First-principles data

AlBP₂ (#115), +2% uniaxial strain along [100] by PBE0 -> calculated min. direct gap 2.066 eV
stishovite (SiO2) (P42/mnm), +2% uniaxial strain along [110], other dimensions held by GGA-PBE -> calculated min. direct gap 5.116 eV; vs experimental value: unstrained SiO2 (P42/mnm): optical gap 8.75 eV (single crystal, 290 K, optical absorption threshold)
AlB₂N₂P (#156), -1.5% biaxial strain in the (0001) plane by PBE0 -> calculated min. direct gap 3.155 eV
RbYS2 (R-3m), -3% biaxial strain in the (0001) plane by HSE06@PBE -> calculated min. direct gap 3.786 eV
greenockite (cadmium sulfide) by HSE -> calculated min. direct gap 2.285 eV; vs experimental value: band gap 2.4 eV (bulk)
CaBe₂N₂ (#140) by HSE06@PBE -> calculated min. direct gap 4.004 eV
rorisite (CaFCl) (#129), +3% biaxial strain in the (001) plane, other dimensions held by optB88-vdW -> calculated min. direct gap 5.899 eV
AlBNP (#156) by HSE06@PBE -> calculated min. direct gap 2.168 eV